Calculated properties

Within HSE06+BSE, triclinic Ga2Al3InN6 in P1, triclinic is found to have a reflectance (589 nm) of 16.42 % and a RI at 589 nm of 2.362. orthorhombic CoAsS in Pca2_1, orthorhombic was studied in r2SCAN meta-GGA, where its atomic volume equals 14.3 Å³/atom. When it is measured, the volume is 14.49 Å³/atom (diffraction). FePt6Pd in P4/mmm was studied in EAM (force field), where its C44 equals 89.77 GPa, its Poisson's ratio νH in the Hill approximation equals 0.384, its speed of sound (longitudinal, polycrystalline) equals 4.413 km s⁻¹, its isotropic aggregate VS equals 1.915 km s⁻¹ and its elastic Debye temperature θD equals 264.7 K. Within r²SCAN+D3(BJ), cubic ordered Sn0.5Si0.5C2P4 in P-43m, cubic is found to have a N(E) within ~0.4 eV of EF of 0.561 states/eV per atom. Within r2SCAN meta-GGA, L21 VCo2Si is found to have an atomic volume of 11.2 Å³/atom. monoclinic MnCo2Pt5Ni2 in P2/m, monoclinic was studied in optB86b-vdW, where its calculated band gap equals 0.00 eV. Within TASK, orthorhombic-I ZrO2 in Pbca is found to have a calculated minimum direct band gap of 5.065 eV. In experiments on ZrO2 (monoclinic, P21/c), the smallest direct gap is 5.3 eV (electron energy loss spectroscopy). Within PBEsol+DMFT, Pt4NiAl2Ge3 in Amm2 is found to have a long-time d-shell moment in the paramagnet (maximum over sites) of 0.043 μB, a largest instantaneous d-shell moment m_inst of 0.943 μB and a quasiparticle mass renormalization of 1.035. BaBiSeS in R3m was studied in r2SCAN meta-GGA, where its atomic volume equals 30.4 Å³/atom. monoclinic ordered In0.125Ga0.125Al0.75As in Cm, monoclinic was studied in DFT (PBEsol), where its electron band mass equals 0.11 m₀. tetragonal CaAuLi3 in I4mm, tetragonal was studied in SOGGA, where its atomic volume equals 21.9 Å³/atom. Within r2SCAN meta-GGA, Li6WO6 in R-3 (remark: without LO-TO splitting) is found to have a highest Γ-point phonon frequency of 796 cm⁻¹. rhombohedral C3H12AlN in R3m, rhombohedral (at 3 GPa) was studied in rVV10, where its atomic volume equals 7.9 Å³/atom. Within DFT (PBEsol), tetragonal TaPt2Al5 in I4/mmm, tetragonal (on the lattice of TaNi2Al5) is found to have a bulk modulus of 236 GPa. monoclinic BaEu2Cu6Al3 in C2/m, monoclinic (+2.4% biaxial strain in the (010) plane) was studied in DFT (PBEsol), where its atomic volume equals 20.9 Å³/atom. rhombohedral Ca2OsBiO6 in R-3, rhombohedral (-3% biaxial strain in the (0001) plane) was studied in optB88-vdW, where its total magnetic moment per atom equals 0.29 μB/atom. Al8PAs3Sb4 in C2 was studied in optB88-vdW (remark: doubtful), where its electron band mass equals 0.33 m₀. Within PET-OMAD-S (machine-learned potential), orthorhombic BeCdZnSe3 in Imm2, orthorhombic is found to have an atomic volume of 22.1 Å³/atom. Sn2GePb in P-6m2 was studied in DFT-LDA, where its N(E) within ~0.2 eV of EF equals 0.202 states/eV per atom. Within HSE12, orthorhombic Li2InNiF8 in Cmmm, orthorhombic (at 6 GPa) is found to have a total magnetic moment per atom of 0.08 μB/atom. rhombohedral PSb2Te4 in R-3m, rhombohedral was studied in rVV10 (remark: without LO-TO splitting), where its highest Γ-point phonon frequency equals 173 cm⁻¹. Within DFT-LDA, orthorhombic Ni3Cu in Pmmn, orthorhombic is found to have a total magnetic moment per atom of 0.34 μB/atom. Within HSE06+D3, hexagonal HgO (+1.5% biaxial strain in the (10-10) plane) is found to have an atomic volume of 17.6 Å³/atom. Measurements on unstrained HgO (Imm2) find a volume of 16.13 Å³/atom (diffraction). tetragonal Pb4HgTe5 in I4/mmm, tetragonal was studied in PET-MAD-S 1.6 (machine-learned potential), where its atomic volume equals 34.0 Å³/atom.